crystal  symmetry  case  expt.  theory  remark  theoretical bandgap [eV]
La1 Se2 Tl1  R-3m  -  -  LDA  -  1.26
Ag1 Ga1 S2  R-3m  +1.5% shear strain between [11-20] and [1-100]  unstrained Ag1 Ga1 S2 (chalcopyrite, I-42d): band gap 2.75 eV  PBEsol  -  0.70
GeTiSe3  R-3  at 1.5 GPa  -  HSE06+D3(BJ)  doubtful: a missing or small moment may come from starting with too little spin, or none  0.00
ordered In$_{0.75}$Ga$_{0.25}$As$_{0.5}$Sb$_{0.5}$  Amm2  -1% biaxial strain in the (010) plane  -  PBEsol  -  0.00
ordered In$_{0.875}$Ga$_{0.125}$Se$_{0.5}$S$_{0.5}$  P3m1  -1.5% uniaxial strain along [0001]  -  vdW-DF  -  0.67
Be2ZnCd2SSe4  Cm  Cm order with 67% unlike pairs  -  PBEsol0  -  3.07
C2 Cr3 Ga1  P6$_{3}$/mmc  +0.5% uniaxial strain along [11-20]  -  HSEsol  -  0.00
HfSb2  Pnma  -  -  LDA  -  0.00
B2 C8 N8 Zn1  P-3m1  -  -  DD-r2SCANH  -  9.56
C$_{12}$H$_{12}$Cl$_{4}$N$_{2}$Ni  P-1  on the lattice of C12H12Cl4N2Pd  -  PBEsol+DMFT  -  1.24
B2 Ca1 Se4  Cccm  -  -  DSH  -  2.72
BiTaSe4  Pnna  -  -  r2SCAN  -  0.00
Ga2Te5  I4/m  +1% uniaxial strain along [100]  Ga2Te5 (I4/m): smallest direct gap 1.36 eV (film, optical absorption corrected for scattering)  GW (G0W0 from HSE06)  -  1.89
Cr1 Mn1 O6 Ti1  P312  +1.2% shear strain between [0001] and [1-100]  -  HSE06  not the ground state  1.73
In2Al4Sb3As3  P3m1  -  -  HSEsol  -  0.27
C18H10F3NO6S4  P-1  at 1 GPa  -  r2SCAN+D3(BJ)  -  1.07